Calculations on 2H-CoAgO2(11-20) (P6_3/mmc, #194) (7.1 Å thick film) with r²SCAN yield a calculated Eg^dir of 0.266 eV.
Calculations on zinc-blende CdS (F-43m) with GGA-PBEsol yield a volume per atom of 24.6 Å3/atom. In experiments on it, the volume is 24.81 Å³/atom (diffraction).
With GGA-PBEsol, we obtain for YSc2AlN4 (P2/m) an arithmetic mean of the Voigt and Reuss shear moduli of 137.8 GPa, a polycrystalline Young's modulus (Hill) of 336.6 GPa, an ω_max(Γ) of the simulation cell of 686.5 1/cm, a Hill-averaged Poisson ratio of 0.221, a speed of sound (longitudinal, polycrystalline) of 8.979 km/s and a S-wave velocity of the polycrystalline material of 5.374 km/s.
With PET-MAD-S 1.6 (machine-learned potential), we obtain for the Bi_As defect in Ag3AsS4 (P-43m, #215) (1 out of 4) a substitution energy E_sub of 0.36 eV.
With GGA-PBEsol, we obtain for vanadium on the Ta site in NbTaN2 (P-6m2, #187) (1 out of 9) a substitution energy E_sub of 0.12 eV.
Calculations on a nanosheet of SnGeTeSe with GGA-PBE yield an average nearest-neighbor distance ⟨dNN⟩ of 2.698 Å, a thickness t measured between outermost atomic centres of 3.081 Å, a unit-cell edge length a of 6.239 Å, a b lattice parameter of 6.265 Å, a mean Se–neighbor distance (3 nearest neighbors) of 2.709 Å and a mean Te–neighbor distance (3 nearest neighbors) of 2.950 Å.
Calculations on the C_N defect in GaN (1 out of 18) with GGA-PBE yield a unit-cell edge length a of 3.224 Å, a c-axis lattice parameter of 5.273 Å, a mean dopant-site bond length (CN = 4) of 1.979 Å and a ΔV_atom/V_atom of 0.651 %.
With LDA, we obtain for the (010) surface of CrMnAs2 (Pmc21) (6.1 Å film) a density of states within about 0.2 eV of the Fermi energy of 0.683 states/eV per atom, a spin polarisation in the vicinity of the Fermi level of 0.03 % and a maximum site-projected spin moment of 3.281 μB.
With GGA-PBE, we obtain for Al3GaO6(11-20) (R-3, #148) (7.3 Å thick film) an E_vac − E_VBM of 7.25 eV.
Calculations on the Bi_Hf defect (site 2 of 3) in TaHfCN (P1, #1) (1 out of 6) with GGA-PBE (remark: doubtful: it includes the strain energy of another functional's geometry) yield a substitution energy E_sub of 7.82 eV.
With GGA-PBE, we obtain for the (11-20) surface of Cu2GaAlO4 (P-3m1) (4.4 Å film) an E_vac − E_VBM of 4.54 eV.
With GGA-PBE, we obtain for the (11-20) surface of HgAs2O6 (P-31m) (5.0 Å film) a surface energy per unit area of 0.34 J/m2.